Computed values

* tetragonal Cs1 Ru2 Sc4 Te1 (No. 129): DFT-PBE largest site-resolved magnetic moment 0.05 μ_B, magnetic polarization J 0.05 T, magnitude of the spin polarisation of the Fermi-level density of states 66 %, energy by which FM order is favored over the best competing order 9 meV per magnetic atom
* LuY2Pt (Pna21): DFT (r2SCAN) largest site-resolved magnetic moment 0.05 μ_B, magnetic polarization J 0.05 T, magnitude of the spin polarisation of the Fermi-level density of states 10 %, energy by which FM order is favored over the best competing order 6 meV per magnetic atom
* DyCo2NiB2 (Cmmm): DFT (r2SCAN) (remark: 4f moments left out) largest site-resolved magnetic moment 0.69 μ_B, magnetic polarization J 0.00 T, magnitude of the spin polarisation of the Fermi-level density of states 0.0 %, energy by which FM order is favored over the best competing order -16 meV per magnetic atom
* hexagonal Pd1 Sc1 Sm1 (No. 189): DFT (r2SCAN) (remark: 4f moments left out) largest site-resolved magnetic moment 0.13 μ_B, magnetic polarization J 0.07 T, magnitude of the spin polarisation of the Fermi-level density of states 4 %
* tetragonal Cu1 Sb3 Ti2 (No. 115): DFT (r2SCAN) (remark: the magnetic order is undecided) largest site-resolved magnetic moment 0.19 μ_B, magnetic polarization J 0.05 T, magnitude of the spin polarisation of the Fermi-level density of states 14 %
* tetragonal Bi1 Np1 O1 (No. 129): DFT (r2SCAN) largest site-resolved magnetic moment 3.32 μ_B, magnetic polarization J 0.00 T, magnitude of the spin polarisation of the Fermi-level density of states 0.0 %, energy by which FM order is favored over the best competing order -7 meV per magnetic atom
* DyFeNiSi2 (I-4m2): DFT (r2SCAN) (remark: 4f moments left out) largest site-resolved magnetic moment 1.89 μ_B, magnetic polarization J 0.00 T, magnitude of the spin polarisation of the Fermi-level density of states 0.0 %, energy by which FM order is favored over the best competing order -65 meV per magnetic atom
* LiBa3Tb8Pd4O20 (P1): DFT (r2SCAN) (remark: 4f moments left out; the magnetic order is undecided) largest site-resolved magnetic moment 0.10 μ_B, magnetic polarization J 0.02 T, magnitude of the spin polarisation of the Fermi-level density of states 85 %, energy by which FM order is favored over the best competing order 5 meV per magnetic atom
* CaNi4In (F-43m): DFT (r2SCAN) largest site-resolved magnetic moment 0.20 μ_B, magnetic polarization J 0.09 T, magnitude of the spin polarisation of the Fermi-level density of states 17 %, energy by which FM order is favored over the best competing order 1 meV per magnetic atom
* AcNi2 (P6/mmm): DFT-PBE largest site-resolved magnetic moment 0.11 μ_B, magnetic polarization J 0.04 T, magnitude of the spin polarisation of the Fermi-level density of states 17 %, energy by which FM order is favored over the best competing order 0.0 meV per magnetic atom
* tetragonal Al8 Cu4 Np1 (No. 139): DFT (r2SCAN) largest site-resolved magnetic moment 3.68 μ_B, magnetic polarization J 0.00 T, magnitude of the spin polarisation of the Fermi-level density of states 0.0 %, energy by which FM order is favored over the best competing order -10 meV per magnetic atom
* SrIr2 (Fd-3m): DFT (r2SCAN) largest site-resolved magnetic moment 0.26 μ_B, magnetic polarization J 0.10 T, magnitude of the spin polarisation of the Fermi-level density of states 4 %, energy by which FM order is favored over the best competing order 6 meV per magnetic atom
* tetragonal Al5 Mn4 Sn1 (No. 129): DFT (r2SCAN) largest site-resolved magnetic moment 3.16 μ_B, magnetic polarization J 0.00 T, magnitude of the spin polarisation of the Fermi-level density of states 0.0 %, energy by which FM order is favored over the best competing order -29 meV per magnetic atom
* tetragonal Np1 O3 (No. 123): DFT (r2SCAN) largest site-resolved magnetic moment 0.92 μ_B, magnetic polarization J 0.00 T, energy by which FM order is favored over the best competing order -11.2 meV per magnetic atom
* tetragonal Ac1 As2 Co2 (No. 139): DFT (r2SCAN) (remark: the magnetic order is undecided) largest site-resolved magnetic moment 1.00 μ_B, magnetic polarization J 0.25 T, magnitude of the spin polarisation of the Fermi-level density of states 14 %, energy by which FM order is favored over the best competing order 2 meV per magnetic atom
* DyMnSi (Pnma): DFT (r2SCAN) (remark: 4f moments left out) largest site-resolved magnetic moment 3.62 μ_B, magnetic polarization J 0.00 T, magnitude of the spin polarisation of the Fermi-level density of states 0.0 %, energy by which FM order is favored over the best competing order -132 meV per magnetic atom; vs experiment: ordered moment = 9.1 μB (for Dy, 2 K, powder neutron diffraction)
* cubic Ag1 La1 Ni4 (No. 216): DFT (r2SCAN) largest site-resolved magnetic moment 0.44 μ_B, magnetic polarization J 0.19 T, magnitude of the spin polarisation of the Fermi-level density of states 60 %, energy by which FM order is favored over the best competing order 16 meV per magnetic atom
* La2Ru2Pb (Cmmm): DFT (r2SCAN) (remark: the magnetic order is undecided) largest site-resolved magnetic moment 0.37 μ_B, magnetic polarization J 0.00 T, magnitude of the spin polarisation of the Fermi-level density of states 0.0 %, energy by which FM order is favored over the best competing order -2.8 meV per magnetic atom
* hexagonal Gd1 Pd1 Sc1 (No. 189): DFT (r2SCAN) largest site-resolved magnetic moment 7.20 μ_B, magnetic polarization J 1.35 T, magnitude of the spin polarisation of the Fermi-level density of states 28 %, energy by which FM order is favored over the best competing order 26 meV per magnetic atom
* orthorhombic Eu1 In2 Ni1 (No. 63): DFT (r2SCAN) largest site-resolved magnetic moment 6.78 μ_B, magnetic polarization J 0.93 T, magnitude of the spin polarisation of the Fermi-level density of states 47 %, energy by which FM order is favored over the best competing order 12 meV per magnetic atom
* hexagonal Cu1 Si1 Th1 (No. 194): DFT (r2SCAN) largest site-resolved magnetic moment 0.15 μ_B, magnetic polarization J 0.09 T, magnitude of the spin polarisation of the Fermi-level density of states 51 %, energy by which FM order is favored over the best competing order 10 meV per magnetic atom
* rhombohedral Br1 Gd3 O4 (No. 166): BEEF-vdW (remark: the magnetic order is undecided) largest site-resolved magnetic moment 6.76 μ_B, magnetic polarization J 0.57 T, energy by which FM order is favored over the best competing order -4 meV per magnetic atom
* cubic Ni1 Ru1 Y2 (No. 221): DFT (r2SCAN) largest site-resolved magnetic moment 0.41 μ_B, magnetic polarization J 0.01 T, magnitude of the spin polarisation of the Fermi-level density of states 0.0 %, energy by which FM order is favored over the best competing order -3 meV per magnetic atom
* cubic Ir1 Ni4 Zr1 (No. 216): DFT-PBE largest site-resolved magnetic moment 0.30 μ_B, magnetic polarization J 0.18 T, magnitude of the spin polarisation of the Fermi-level density of states 8 %, energy by which FM order is favored over the best competing order 4 meV per magnetic atom
* Cr2BrCl2F (Pm): r2SCAN+rVV10 largest site-resolved magnetic moment 3.40 μ_B, magnetic polarization J 0.00 T, energy by which FM order is favored over the best competing order -22 meV per magnetic atom
* tetragonal La3 N6 Zr2 (No. 139): DFT (r2SCAN) (remark: the magnetic order is undecided) largest site-resolved magnetic moment 0.23 μ_B, magnetic polarization J 0.06 T, magnitude of the spin polarisation of the Fermi-level density of states 83 %, energy by which FM order is favored over the best competing order 0.0 meV per magnetic atom
* trigonal As2 Eu1 Zn2 (No. 164): r2SCAN+rVV10 (remark: the magnetic order is undecided) largest site-resolved magnetic moment 6.82 μ_B, magnetic polarization J 0.77 T, magnitude of the spin polarisation of the Fermi-level density of states 91 %, energy by which FM order is favored over the best competing order 2 meV per magnetic atom; vs experiment: ordered moment = 7.33 μB (single crystal, for Eu, 4 K, single-crystal neutron diffraction), saturation moment per atom = 1.4 μB (trigonal, single crystal, 2 K, VSM magnetization)
* tetragonal La1 Li1 Sb1 (No. 139): DFT (r2SCAN) largest site-resolved magnetic moment 0.21 μ_B, magnetic polarization J 0.11 T, magnitude of the spin polarisation of the Fermi-level density of states 43 %, energy by which FM order is favored over the best competing order 30 meV per magnetic atom
* MgAgAs-type YbPdSb: r2SCAN+rVV10 largest site-resolved magnetic moment 0.48 μ_B, magnetic polarization J 0.00 T, magnitude of the spin polarisation of the Fermi-level density of states 0.0 %, energy by which FM order is favored over the best competing order -2 meV per magnetic atom; vs experiment: ordered moment = 1.3 μB (for Yb, ordered state below about 1 K)
* tetragonal Cu1 Eu1 F1 Te1 (No. 129): DFT (r2SCAN) (remark: the magnetic order is undecided) largest site-resolved magnetic moment 6.76 μ_B, magnetic polarization J 1.01 T, energy by which FM order is favored over the best competing order 0.0 meV per magnetic atom
* tetragonal Al4 Gd1 Rh1 Si2 (No. 123): DFT (r2SCAN) (remark: the magnetic order is undecided) largest site-resolved magnetic moment 7.06 μ_B, magnetic polarization J 0.58 T, magnitude of the spin polarisation of the Fermi-level density of states 9 %, energy by which FM order is favored over the best competing order 1 meV per magnetic atom
* cubic Bi1 Pa1 Pd2 (No. 225): DFT (r2SCAN) (remark: the magnetic order is undecided) largest site-resolved magnetic moment 0.34 μ_B, magnetic polarization J 0.00 T, magnitude of the spin polarisation of the Fermi-level density of states 0.0 %, energy by which FM order is favored over the best competing order 0.0 meV per magnetic atom